First-principles data

Mg3In2Cl8 in P63/mmc / r²SCAN+rVV10 / cell volume per atom 26.4 Å3/atom
Bi$_{2}$O$_{9}$Si$_{3}$ in P6$_{3}$/m, hexagonal / HSE / cell volume per atom 14.1 Å3/atom
LiNRh$_{2}$Zr$_{3}$ in Fd$\bar{3}$m, cubic / r²SCAN / cell volume per atom 15.3 Å3/atom
ScCoGe in Pnma / r²SCAN / cell volume per atom 15.4 Å3/atom
AuGa31As8P24 in R3m / r²SCANh / cell volume per atom 20.8 Å3/atom
LuP2O2N3 in P21/c / r²SCAN / cell volume per atom 11.9 Å3/atom
In$_{3}$Te$_{2}$ in P$\bar{3}$m1, trigonal / r²SCAN+rVV10 / cell volume per atom 30.4 Å3/atom
TaCo2Ir in I4/mmm / r²SCAN / cell volume per atom 13.1 Å3/atom
H2SiCO in Cmc21 / r²SCAN+rVV10 / cell volume per atom 9.7 Å3/atom
TlInCl2 in Fm-3m / r²SCAN+rVV10 / cell volume per atom 27.1 Å3/atom
Hf$_{4}$Os$_{3}$Re in Im$\bar{3}$m, cubic / BEEF-vdW / cell volume per atom 17.4 Å3/atom
Ag$_{16}$B$_{8}$BiGa$_{7}$O$_{32}$ in I$\bar{4}$, tetragonal / r²SCANh / cell volume per atom 11.4 Å3/atom
TiV4W8Hg2 in P21/m / r²SCAN / cell volume per atom 16.2 Å3/atom
CScZr in Imma, orthorhombic / r²SCAN / cell volume per atom 17.4 Å3/atom
MgAuScO3 in R-3m / r²SCAN / cell volume per atom 13.1 Å3/atom
Al$_{4}$CsRu$_{10}$Sb$_{2}$Ti$_{4}$ in I4/mmm, tetragonal / r²SCAN / cell volume per atom 17.4 Å3/atom
U4N7 in Fd-3m / r²SCAN+rVV10 / cell volume per atom 13.5 Å3/atom
In$_{3}$O$_{2}$Sr$_{7}$ in Cmmm, orthorhombic / r²SCAN / cell volume per atom 28.6 Å3/atom
Al$_{32}$Co$_{15}$Hf$_{12}$ in P4/mmm, tetragonal / r²SCAN / cell volume per atom 14.4 Å3/atom
Ga$_{4}$S$_{4}$Sb$_{3}$ in C2, monoclinic, spin-paired calculation / r²SCAN+D4 / cell volume per atom 27.2 Å3/atom
ClH$_{3}$O$_{3}$Zn$_{2}$ in Pnma, orthorhombic / r²SCAN+rVV10 / cell volume per atom 10.8 Å3/atom
Mn5Si3O12 in I41/acd / r²SCAN+U / cell volume per atom 10.4 Å3/atom; vs experiment: Mn5Si3O12 (Ia-3d): volume = 10.40 Å³/atom (diffraction)
GeN$_{6}$Ti$_{2}$Zn$_{3}$ in Cm, monoclinic / r²SCAN / cell volume per atom 11.8 Å3/atom
Ge$_{2}$W in C2/m, monoclinic / r²SCAN / cell volume per atom 17.0 Å3/atom
Co$_{3}$PdPt$_{2}$ in P4/mmm, tetragonal / r²SCAN / cell volume per atom 13.3 Å3/atom
Mg2BeAsBrCl2 in P-3m1 / r²SCAN / cell volume per atom 21.7 Å3/atom
Ta2NbCdP2S2 in Pmn21 / r²SCAN / cell volume per atom 18.3 Å3/atom
MgN$_{2}$Ti in I4$_{1}$/amd, tetragonal / vdW-DF-cx / cell volume per atom 9.7 Å3/atom
LaN in F-43m / r²SCAN / cell volume per atom 22.0 Å3/atom; vs experiment: LaN (Fm-3m): volume = 18.30 Å³/atom (diffraction)
NiO$_{3}$Pb in Pnma, orthorhombic / HSE / cell volume per atom 11.2 Å3/atom
Ag3HgRu4O12 in R3m / r²SCAN / cell volume per atom 13.0 Å3/atom
Ca$_{2}$Pd$_{2}$Sb in Fdd2, orthorhombic / r²SCAN / cell volume per atom 23.1 Å3/atom